Simulation summary

- LuZn4 [I4/mmm, tetragonal]: HSE03 calculated bandgap energy 0.00 eV
- C26H10F4S4 [P21/c], at 1.5 GPa: PET-MAD-S 1.6+D3(BJ) (machine-learned potential) lowest ω_opt(Γ) (< 0 if imaginary) 22.76 cm-1
- AgCuIn2Se2Te2 [C2]: r2SCAN cell volume per atom 29.1 Å³/atom
- C6H8Cl6Cu2N4 [P-1, triclinic]: M11 (remark: not the ground state) calculated bandgap energy 8.25 eV
- ZnMn2TiO6 [R3, rhombohedral], +1.5% (0001) biaxial strain, out-of-plane dimension fixed: r2SCAN (remark: doubtful) hole conductivity effective mass (directional harmonic mean) 3.684 m0
- TaIrGe [P-42m, tetragonal]: optB86b-vdW (remark: doubtful: it includes the strain energy of another functional's geometry) heat of formation -0.35 eV per atom
- SnC2O4 [C2/c, monoclinic], -1.5% biaxial strain parallel to (001): rev-vdW-DF2 (remark: doubtful) hole conductivity effective mass (directional harmonic mean) 1.348 m0
- Nb5Pt [C2/m, monoclinic]: r2SCAN calculated bandgap energy 0.00 eV
- Cs2CuAuI6 [I4/mmm, tetragonal]: MS2 (remark: doubtful: it includes the strain energy of another functional's geometry) heat of formation -0.86 eV per atom
- Ga2S3 [I41md, tetragonal]: mBJ conduction-band effective mass 0.42 m0
- Pd2AuCuSn4 [P-3m1, trigonal]: HSE06 (remark: doubtful) average DOS within approximately ±0.2 eV of the Fermi level 0.301 states/eV per atom
- Ba2Ca2Sb2Se [I4/mmm, tetragonal]: WC lowest ω_opt(Γ) (< 0 if imaginary) 30.79 cm-1
- Au2NiSn [P4/mmm, tetragonal]: RPA@r²SCAN (remark: doubtful: it includes the strain energy of another functional's geometry) heat of formation 0.05 eV per atom
- Cs2SnCl2At2 [I4/mmm, tetragonal]: WC calculated direct gap Eg,dir 1.484 eV
- RhSn2 [Cmce, orthorhombic], +2% biaxial strain parallel to (010): r2SCAN cell volume per atom 21.0 Å³/atom [measured: unstrained RhSn2 (I4/mcm): volume 19.37 Å³/atom (diffraction)]
- PbMg2Se2Te [Immm], +0.75% uniaxial strain along [001]: PBEsol hole conductivity effective mass (directional harmonic mean) 0.133 m0, strain energy 0.357 meV atom⁻¹, uniaxial tensile stress (negative in compression) 0.615 GPa